DFT results

1. K3Ta2AsSe11 (space group No. 9), on the r2SCAN+rVV10 structure: G0W0 and the Bethe-Salpeter equation, for the lowest exciton, which may be dark or indirect calculated opt. band gap 1.90 eV
2. NaAsS2 (space group No. 14), on the r2SCAN structure: G0W0 and the Bethe-Salpeter equation, for the lowest exciton, which may be dark or indirect calculated opt. band gap 2.24 eV [observed: band gap = 2.23 eV]
3. Y3Al5O12 garnet, on the r2SCAN structure: G0W0 and the Bethe-Salpeter equation, for the lowest exciton, which may be dark or indirect calculated opt. band gap 6.63 eV [observed: optical gap = 6.9 eV (295 K, host exciton peak)]
4. h-TbInO3, on the r2SCAN structure: G0W0 and the Bethe-Salpeter equation, for the lowest exciton, which may be dark or indirect (remark: estimated for the indirect exciton, with the direct one at 3.92 eV; 4f levels left out) calculated opt. band gap 3.65 eV
5. chalcopyrite AgInSe2, on the r2SCAN+rVV10 structure: r2SCAN+rVV10 with independent particles and HSE06's gap, where absorption reaches 1 per μm calculated opt. band gap 1.03 eV [observed: band gap = 1.18 eV]
6. K3Ta2AsS11 (space group No. 9), on the r2SCAN structure: G0W0 and the Bethe-Salpeter equation, for the lowest exciton, which may be dark or indirect calculated opt. band gap 2.53 eV [observed: optical gap = 2.21 eV (powder, electronic absorption spectroscopy)]
7. β-Ga2Se3 (space group Cc), on the r2SCAN structure: G0W0 and the Wannier-Mott model, for the lowest exciton, which may be dark or indirect (remark: with the binding by the Wannier–Mott model) calculated opt. band gap 2.41 eV [observed: band gap = 2.04 eV (β, 77 K, indirect, electroabsorption)]
8. KSi2P3 (space group No. 15), on the r2SCAN structure: r2SCAN with independent particles and HSE06's gap, where absorption reaches 1 per μm (remark: by direct transitions alone, 0.81 eV above the indirect gap) calculated opt. band gap 2.49 eV
9. TlBiS2 (space group No. 166), on the r2SCAN+rVV10 structure: r2SCAN+rVV10 with independent particles and HSE06's gap, where absorption reaches 1 per μm calculated opt. band gap 1.17 eV [observed: band gap = 0.4 eV]
10. aragonite CaCO3, on the r2SCAN structure: r2SCAN with independent particles and HSE06's gap, where absorption reaches 1 per μm calculated opt. band gap 6.97 eV